Computed values

Nb5Se4 (I4/m) by r2SCAN => calculated band gap 0.00 eV; vs experiment: band gap = 0 eV (a metal, no gap)
GeIBr (F4̄3m, #216) by r²SCAN+rVV10, averaged at 300 K => direction-averaged hole mass 2.127 m_0
PbGe₂Br₃Cl₃ (P1, #1) by optB86b-vdW => volume per atom 29.4 A^3/atom
Nb₄Na₂O₁₁ (Cmm2, #35) by at 0 K, r²SCAN => largest clamped electro-optic coefficient 42.04 pm/V, max. n³r^S 468.2 pm/V, clamped (n³r/ε)_max with ε along the field 14.83 pm/V
Pb₂KSbTe₄ (C2/m, #12) by r²SCAN+rVV10 => total (electronic + ionic) dielectric constant 234.9
WMnLi₂O₆ (R3, #146) by r²SCAN+U => formation energy per atom -2.16 eV atom⁻¹
TaCsO₃ (Pm3̄m, #221) by HSE06 => calculated lowest direct bandgap 3.11 eV
SnCaTe₂ (Pm, #6) by r2SCAN => ε_inf 20.50
Re₂MoB₄C (P3m1, #156) by time-dependent LDA => main EELS peak energy (TDDFT) 27.7 eV
BeICl (Pbam, #55) by HSE06 => calculated lowest direct bandgap 5.91 eV
Ag₂YLiP₂ (P3̄m1, #164) by r²SCAN+rVV10 => theoretical density 5.95 g/cm³, energy above the convex hull of competing phases 90 meV atom⁻¹, cohesive energy 3.97 eV atom⁻¹
Ga₃Yb (I4/mmm, #139) by r2SCAN => formation energy per atom -0.35 eV atom⁻¹
Bi₄InLa₂ (P4̄m2, #115) by linear response in PBEsol => total EPC strength 0.30
Y4IrI5 (C2/m) by r²SCAN+rVV10 (remark: the magnetic order is undecided) => total magnetic moment per atom 0.12 Bohr magnetons per atom
Ga₂Mg₂Sr (I4/mmm, #139) by linear response in r²SCAN => electron-phonon coupling constant λ (r2SCAN) 0.35
HgCd2 (I4/mmm) by r2SCAN => volume per atom 22.8 A^3/atom
BiSrO₂Br (Cmcm, #63) by r²SCAN+rVV10 => calculated lowest direct bandgap 3.94 eV
La₄O₄Se₃ (Amm2, #38) by r2SCAN => theoretical density 6.10 g/cm³, energy above the convex hull of competing phases -37 meV atom⁻¹, cohesive energy 6.28 eV atom⁻¹; vs experiment: density = 6.18 g/cm³ (X-ray density)
TiHgK₂O₄ (Amm2, #38) by r2SCAN (remark: without LO-TO splitting) => top zone-centre optical mode 736 1/cm
ScGe₂AsI₂ (P3m1, #156) by r²SCAN+rVV10 => total magnetic moment per atom 0.00 Bohr magnetons per atom
SbAsI₃Br₃ (R3, #146) by r²SCAN+rVV10 => formation energy per atom -0.41 eV atom⁻¹
ZrBe2 (P63/mmc) by r2SCAN => formation energy per atom -0.19 eV atom⁻¹
OsZr₂ (I4/mcm, #140) by PBEsol => ωln 14.8 meV, intrinsic London penetration depth 61 nm, clean-limit coherence length 287 nm, superconducting gap variation over the Fermi surface 52 %, λ⟨ω²⟩ 141 meV²
AlPdLu (P6̄2m, #189) by r2SCAN => width of the photon-energy range with indefinite permittivity 0.00 eV, metric chroma (C*) 2, CIELAB lightness 75, red–green coordinate a* 2, b* color value (+ yellow, − blue) 2, plasma energy (minimum over polarisation directions) 3.99 eV